First-principles data

Ti2CGe MAX phase, +3% equibiaxial strain in (0001), other strain components zero / PBEsol / nearest-neighbor distance averaged over all atoms: 2.297 Å / minimum first-shell distance around C: 2.140 Å / longest C bond length in the first coordination shell: 2.140 Å
antifluorite Li2O / PET-MAD-S 1.6 (machine-learned potential) / atomic volume: 8.0 Å3/atom; vs experiment: volume 8.18 Å³/atom (diffraction)
Li2PdO2 (#71), [010] axis strained uniaxially by -2.25% / LAK / electron effective mass: 0.96 m0
Nb2MoN3 (P-6m2) / PBEsol / formation energy from the elements: -1.04 eV per atom
BaSi (#63) / PBEsol / mass density: 4.573 g/cm³ / nearest-neighbor distance averaged over all atoms: 2.907 Å / cell length a: 4.937 Å / unit-cell parameter b: 11.94 Å / unit cell dimension c: 4.074 Å / average distance from the Ba site to its 15 nearest neighbors: 3.759 Å; vs experiment: density 4.433 g/cm³ (X-ray), a = 5.028, b = 11.929, c = 4.131 Å (diffraction, on the paper's own axes)
GaAl2PAs2 (#119) / PBEsol / formation energy from the elements: -0.43 eV per atom
AlB2-type LuB2 / PW91 / N(E) within ~0.4 eV of EF: 0.270 states/eV per atom
ordered In0.25Al0.75Sb (#160) / LDA / hole effective mass mh* harmonically averaged over directions: 0.142 m0
ZrSiC2 (#156), -1.5% (0001) biaxial strain / r2SCAN / relative change in the (0001) interplanar spacing: 1.428 %
Nb, under an applied pressure of 8 GPa / LDA (VWN) / N(E) within ~0.2 eV of EF: 1.473 states/eV per atom / average vF: 5.804 10⁵ m/s
CaNi2P2 (#139) / PBE / N(E) within ~0.2 eV of EF: 0.449 states/eV per atom
Pt2Ga3 (#164) / PBEsol (remark: without LO-TO splitting) / highest Γ-point phonon frequency: 223 1/cm
Cs2AgBiBr6 (Fm-3m), at 6 GPa / PET-OMAD-S (machine-learned potential) / atomic volume: 30.1 Å3/atom
CuRu3Al2 (#164), keeping the NbRu3Al2 lattice / PW91 / N(E) within ~0.2 eV of EF: 1.257 states/eV per atom
alpha-MoB2 (#191), under an applied pressure of 15 GPa / PBEsol / elastic stiffness c13: 303.2 GPa / elastic stiffness c33: 471.8 GPa / elastic stiffness c44: 199.9 GPa / νH: 0.284 / polycrystalline longitudinal sound velocity: 8.993 km/s / transverse wave speed cT in a polycrystalline solid: 4.942 km/s
rock-salt ZrN (#225) / PBEsol / atomic volume: 11.8 Å3/atom; vs experiment: volume 11.99 Å³/atom (diffraction)